Computed values

A-type lanthanum oxide, -3% biaxial strain in (0001), no Poisson relaxation | DFT (PBEsol) (remark: without LO-TO splitting) | highest phonon wavenumber at q = 0 (without LO–TO splitting): 464 cm^-1 [experimental value: unstrained La2O3 (P-3m1): highest zone-centre phonon 408 cm⁻¹ (single crystal, Raman spectroscopy)]
tetragonal perovskite barium titanate, at the lattice parameters of PbTiO3 | DFT (PBEsol) (remark: doubtful) | hole conductivity effective mass (directional harmonic mean): 1.208 m_0
OsSe2 (space group Pnnm) | DFT (PBEsol) | arithmetic mean of the Voigt and Reuss shear moduli: 98.10 GPa | Young's modulus (Voigt–Reuss–Hill average): 245.1 GPa | polycrystalline Poisson's ratio ν (Hill average): 0.249 | longitudinal sound velocity vl (polycrystalline): 5.277 km s⁻¹ | polycrystalline shear wave velocity: 3.050 km s⁻¹
Hf2TiNbN4 (space group R3m) | DFT (r2SCAN) | density of states N(E) averaged over approximately EF ± 0.2 eV: 0.366 states/eV per atom
PbSnSe2 (space group R-3m) | DFT (LDA) (remark: without LO-TO splitting) | highest phonon wavenumber at q = 0 (without LO–TO splitting): 145 cm^-1
TaW5N6 (space group P-6m2) | PW91 | density of states N(E) averaged over approximately EF ± 0.4 eV: 0.478 states/eV per atom
In2SSe2 (space group P-3m1), -1% biaxial strain in the (0001) plane | PBE+D3(BJ) | V/N: 24.3 A^3/atom
Zn2InGa3O8 (space group R-3m), at the lattice parameters of Zn2InAl3O8 | DFT (PBEsol) (remark: doubtful) | hole conductivity effective mass (directional harmonic mean): 2.564 m_0
AlPO4 (aluminum phosphate) (space group I-42m) | DFT (r2SCAN) (remark: doubtful: it includes the strain energy of another functional's geometry) | formation energy: -2.56 eV per atom [experimental value: AlPO4 (hexagonal, P3121): formation enthalpy -1734 kJ/mol (298.15 K)]
wurtzite lithium fluoride, under an applied pressure of 6 GPa | HSE06@PBE | computed Eg^dir: 10.32 eV [experimental value: LiF (NaCl structure, Fm-3m) at ambient pressure: band gap 13.6 eV]
anosovite-type tantalum(V) nitride, (001) plane strained biaxially by -1.6% | DFT (PBE) | electron band mass: 0.38 m_0
GeSi5 (space group Imm2), uniaxial strain ε = +1% along [001] | CHGNet 0.3.0 (machine-learned potential) (remark: without LO-TO splitting) | highest phonon wavenumber at q = 0 (without LO–TO splitting): 385 cm^-1